First-principles data

According to DD-r²SCANH with spin-orbit coupling, monoclinic Pb2OI2 (C2/m) has a calculated band gap of 2.86 eV.

Experiment gives TaNiB2 (Pnma) a volume of 9.58 Å³/atom (diffraction). According to r2SCAN meta-GGA, TaNiB2 (Pnma) has a volume of 9.5 Å³ per atom.